When tetragonal CuI (space group P4/nmm) is calculated with r2SCAN+rVV10, the magnetic moment is 0.00 μB/atom. We ran r²SCAN on monoclinic BeMgB2O5 (space group P2_1/c) and found that its magnetic moment is 0.00 μB/atom. When trigonal Mg4CaSb2Te2 (space group P-3m1) is calculated with optB86b-vdW, the formation enthalpy is -0.78 eV atom⁻¹. We ran r2SCAN, from the optical spectrum on tetragonal AuLi2K3 (space group P4/nmm) and found that its plasma frequency ω_p of the free electrons is 4.47 eV. We ran PBEsol, from the optical spectrum on tetragonal Ru2BaSb2 (space group I4/mmm) (wavelength: 633, thickness: 10) and found that its plasma frequency ω_p of the free electrons is 2.97 eV. When rhombohedral Cs2CdSe2O6 (space group R-3m) is calculated with HSE06, the computed band gap is 5.19 eV. We ran r²SCAN on NaLiNb2O6 (space group R3) and found that its volume per atom is 11.4 A^3/atom. We ran r2SCAN+rVV10 with independent particles and HSE06's gap, where absorption reaches 1 per μm on monoclinic PtBrCl2 (space group C2/m) (remark: by direct transitions alone, 0.52 eV above the indirect gap) and found that its threshold energy hν for an absorption coefficient of 1 per micron is 1.70 eV. When cubic LiSb2 (space group Fm-3m) is calculated with r2SCAN, for the best-conducting or the mean polarisation, the lowest plasmon resonance energy (max-conductivity or avg. polarization) is 4.71 eV. When BaNbO2N (space group Pmc21) is calculated with r²SCAN, the ε_s is 33.6. We ran r2SCAN+rVV10 on CsGeBr3 (space group P4mm) and found that its volumetric mass density is 4.39 g/cm3, its ΔE vs. competing phases is 5 meV per atom and its atomization energy per atom is 3.09 eV atom⁻¹. We ran r²SCAN on tetragonal ordered Cd0.5Zn0.5S2C2N2 (space group I-4) and found that its volumetric mass density is 2.42 g/cm3, its ΔE vs. competing phases is 271 meV per atom and its atomization energy per atom is 4.56 eV atom⁻¹. We ran HSE06, on the structure from r2SCAN on SrC4O4 (space group I-4m2) and found that its high-frequency dielectric constant (HSE06) is 2.87. When orthorhombic Al2ZnSiP4 (space group Pmc2_1) is calculated with r2SCAN+rVV10, the formation enthalpy is -0.55 eV atom⁻¹. We ran G0W0 with spin-orbit coupling on RbCl3 (space group Pnma) and found that its computed band gap is 5.54 eV. When hexagonal ReHfSi (space group P-62m) is calculated with r²SCAN, the volume per atom is 15.7 A^3/atom. When tetragonal Ni2MgY2 (space group P4/mbm) is calculated with r²SCAN, the formation enthalpy is -0.32 eV atom⁻¹. When monoclinic Th2CuTe6 (space group P2_1/m) is calculated with r2SCAN+rVV10, the volumetric mass density is 7.65 g/cm3, the ΔE vs. competing phases is -9 meV per atom, the atomization energy per atom is 4.56 eV atom⁻¹ and the density of states at the Fermi level is 0.10 per eV per atom. When cubic PtBaSe (space group P2_13) is calculated with HSE06 with spin-orbit coupling, the difference between the minimum direct gap and the fundamental gap (HSE06+SOC) is 0.47 eV and the ΔE_valley (VBM, HSE06) is 142 meV. When tetragonal Ga3Rh (space group P4_2/mnm) is calculated with r2SCAN, from the Fermi surface, the average plasma frequency is 1.81 eV. We ran r²SCAN on cubic AlIr2Mg (space group Fm-3m) and found that its shear modulus is 120 GPa and its modulus of elasticity in tension is 302 GPa. When wurtzite MgS is calculated with r²SCAN, the electronic contribution to the dielectric constant is 3.76, the lowest Γ-point optical vibrational wavenumber is 92 cm⁻¹, the wavenumber of the highest vibrational mode at the Brillouin zone center with TO–LO splitting is 436 cm⁻¹ and the mean polar phonon frequency is 333 cm⁻¹. As measured, MgS (rock-salt, Fm-3m) has an electronic permittivity of 5.11. We ran r2SCAN, of the electrons alone, at long wavelengths on triclinic Mg2Pb2Ag3F11 (space group P-1) and found that its optical index n is 1.786 and its birefringence magnitude is 0.044. We ran r2SCAN, at 300 K with vibrations on monoclinic MgBa2Si2O7 and found that its vibrationally corrected r²SCAN volume at 300 K is 15.11 A^3/atom. When γ-TeO2 is calculated with r²SCAN, the electronic contribution to the dielectric constant is 4.56, the lowest Γ-point optical vibrational wavenumber is 54 cm⁻¹ and the wavenumber of the highest vibrational mode at the Brillouin zone center with TO–LO splitting is 818 cm⁻¹. Experimentally, TeO2 (alpha, tetragonal paratellurite, P41212) has an electronic permittivity of 5.38 (single crystal, along c, 300 K, FT-IR reflectance). When orthorhombic AlBa4Si3 (space group Amm2) is calculated with r2SCAN, from the Fermi surface, the average plasma frequency is 1.60 eV. We ran r²SCAN on monoclinic PdLi2Cl4 (space group C2/m) and found that its volume per atom is 20.4 A^3/atom. When cubic Zr2H (space group Pn-3m) is calculated with r²SCAN, the magnetic moment is 0.00 μB/atom. We ran r2SCAN+rVV10, for one domain at 0 K on rhombohedral RbGeI3 and found that its absolute c-axis piezoelectric strain coefficient d_33 is 84.6 pC/N. When orthorhombic BaRaNaO (space group Cmm2) is calculated with r2SCAN+rVV10, the formation enthalpy is -1.37 eV atom⁻¹. We ran r2SCAN+rVV10 on a (100)-oriented surface of rock-salt MnTe and found that its valence band maximum below the vacuum level is 4.58 eV. Experimentally, MnTe (P63mc) has an ionisation energy of 5 eV (film, UPS work function plus XPS valence-band maximum). When trigonal ordered Ga0.5Al0.5Sb (space group P3m1) is calculated with r2SCAN+rVV10 with independent particles and r2SCAN+rVV10's gap, where absorption reaches 1 per μm, the threshold energy hν for an absorption coefficient of 1 per micron is 0.85 eV.